Simulation summary

Crystal	Symmetry	System	Theory	Result	experiment
ordered Hf₀.₅Zr₀.₅N	P4/mmm, tetragonal	-	PBE	unit-cell parameter a 3.226 Å; unit cell dimension c 4.571 Å	-
Bi₂Te₂Se	R-3m, rhombohedral	-	PBE+D3(BJ)	unit-cell parameter a 4.289 Å; unit cell dimension c 29.69 Å; D_calc 7.919 g/cm^3; mean nearest-neighbour (NN) spacing 3.053 Å; mean spacing of neighbouring layers 9.898 Å	a = 4.28, c = 29.86 Å, density 7.5 g/cm³ (kawazulite)
rock-salt hafnium(IV) carbide	Fm-3m, cubic	Zr(Hf) center, 1 out of 16	LDA	unit-cell parameter a 4.583 Å; average distance from the dopant site to its 6 nearest neighbors 2.305 Å; ΔV_atom/V_atom 0.285 %	-
P (elemental phosphorus)	-	Zn(P) center in a sheet, 1 out of 32	r2SCAN	unit-cell parameter a 3.290 Å; z_max − z_min of the atomic positions 1.664 Å; average distance from the dopant site to its 3 nearest neighbors 2.261 Å; ΔA_atom/A_atom 1.385 %	-
Sb₂S₃ (diantimony trisulfide)	R-3m, rhombohedral	Pb(Sb) center, biaxial ε∥ = -0.5% on (0001), 25% Pb	PBE+D3(BJ)	unit-cell parameter a 3.863 Å; unit cell dimension c 26.91 Å; average distance from the dopant site to its 6 nearest neighbors 2.871 Å; ΔV_atom/V_atom -1.538 %	-
ordered Hf₀.₅Ti₀.₅O₂	Cmmm, orthorhombic	-	PBEsol	unit-cell parameter a 6.608 Å; b-axis lattice constant 6.660 Å; unit cell dimension c 3.084 Å; D_calc 7.105 g/cm^3; mean nearest-neighbour (NN) spacing 1.979 Å; avg. distance from Ti to its 6 NNs 1.973 Å	Hf0.5Ti0.5O2 (Pbcn): density 7.21 g/cm³
HgAl₂S₄	I4₁/amd, tetragonal	In(Hg) center, 1 out of 4	PBE	unit-cell parameter a 7.397 Å; unit cell dimension c 10.38 Å; average distance from the dopant site to its 4 nearest neighbors 2.561 Å; ΔV_atom/V_atom 1.067 %	-
GeSb₂Te₄ (GST-124)	R-3m, rhombohedral	-	PBEsol	unit-cell parameter a 4.242 Å; unit cell dimension c 38.86 Å	a = 4.252, c = 41.13 Å (21-layer polytype, powder, X-ray diffraction)
Ga₅AlN₆	Cm, monoclinic	Pb(Ga) center (site 3 of 5), 1 out of 15	PBE	unit-cell parameter a 11.94 Å; b-axis lattice constant 3.237 Å; unit cell dimension c 7.706 Å; average distance from the dopant site to its 4 nearest neighbors 2.250 Å; ΔV_atom/V_atom 3.456 %	-
defect chalcopyrite HgIn₂Te₄	-	-	PBEsol	unit-cell parameter a 6.232 Å; unit cell dimension c 12.40 Å	a = 6.186, c = 12.37 Å (defect chalcopyrite, 298 K, structure assignment marked uncertain)
HfZr₂TiN₄	R3m, rhombohedral	-	PBE	unit-cell parameter a 3.188 Å; unit cell dimension c 31.12 Å	-
GeBiSbTe4	R3m	-	rev-vdW-DF2	unit-cell parameter a 4.326 Å; unit cell dimension c 41.17 Å; D_calc 6.823 g/cm^3; mean nearest-neighbour (NN) spacing 3.030 Å; mean spacing of neighbouring layers 13.72 Å	-
SnGe₄Si₇	Cm, monoclinic	P(Si) center (site 2 of 7), 7.14% P-doped	r2SCAN	unit-cell parameter a 20.44 Å; b-axis lattice constant 3.960 Å; unit cell dimension c 6.883 Å; average distance from the dopant site to its 4 nearest neighbors 2.384 Å; ΔV_atom/V_atom -0.614 %	-
ordered Sn₀.₅Ge₀.₅	P6₃mc, hexagonal	-	PBE	unit-cell parameter a 4.383 Å; unit cell dimension c 7.210 Å	-
Zn2SSe	P63mc	Ga substituting for Zn (next to 1 S and 3 Se), 1 in 16	r2SCAN	unit-cell parameter a 3.917 Å; unit cell dimension c 12.89 Å; average distance from the dopant site to its 4 nearest neighbors 2.504 Å; ΔV_atom/V_atom 1.381 %	-
Sn2SSe	-	sheet	PBEsol	unit-cell parameter a 4.127 Å; b-axis lattice constant 4.210 Å; mean nearest-neighbour (NN) spacing 2.615 Å; z_max − z_min of the atomic positions 2.787 Å; avg. distance from Sn to its 3 NNs 2.753 Å	-
In₂GaSbAs₂	P3m1, trigonal	Al(Ga) center, 1 out of 4	PBE	unit-cell parameter a 4.378 Å; unit cell dimension c 10.71 Å; average distance from the dopant site to its 4 nearest neighbors 2.635 Å; ΔV_atom/V_atom -0.026 %	-
Ba₂ZrSnO₆	P4/mmm, tetragonal	-	PBE	unit-cell parameter a 4.224 Å; unit cell dimension c 8.377 Å	-
Al₂O₃ (aluminum(III) oxide)	R-3, rhombohedral	Cd(Al) center (site 2 of 3), 1 out of 16	PBE	unit-cell parameter a 4.888 Å; unit cell dimension c 14.09 Å; average distance from the dopant site to its 6 nearest neighbors 2.178 Å; ΔV_atom/V_atom 5.527 %	-
YTeF	R-3m, rhombohedral	-	PBEsol	unit-cell parameter a 4.092 Å; unit cell dimension c 29.32 Å	-
SnSSe	Imma, orthorhombic	-	r2SCAN	unit-cell parameter a 7.471 Å; b-axis lattice constant 7.691 Å; unit cell dimension c 10.62 Å; D_calc 5.000 g/cm^3; mean nearest-neighbour (NN) spacing 2.630 Å; separation of the closest pair of atoms 2.592 Å	-
AuZnP₃	C2/m, monoclinic	Al(Zn) center, 16.7% Al-doped	PBEsol	unit-cell parameter a 5.984 Å; b-axis lattice constant 14.73 Å; unit cell dimension c 4.613 Å; average distance from the dopant site to its 6 nearest neighbors 2.633 Å; ΔV_atom/V_atom -0.236 %	-
Ti2PdZn	P4mm	In substituting for Zn, 1 in 8	PBE	unit-cell parameter a 3.201 Å; unit cell dimension c 6.229 Å; average distance from the dopant site to its 14 nearest neighbors 2.961 Å; ΔV_atom/V_atom 1.546 %	-
ScAuGe	P6₃mc, hexagonal	Pt(Au) center, 1 out of 12	PBE	unit-cell parameter a 4.356 Å; unit cell dimension c 6.913 Å; average distance from the dopant site to its 7 nearest neighbors 2.676 Å; ΔV_atom/V_atom -0.462 %	-